DFT results

Within r²SCAN, A15 V3Au [Pm-3n] is found to have a volume per atom of 14.2 Å^3/atom. When V3Au (Pm-3m) is measured, the volume is 15.57 Å³/atom (diffraction).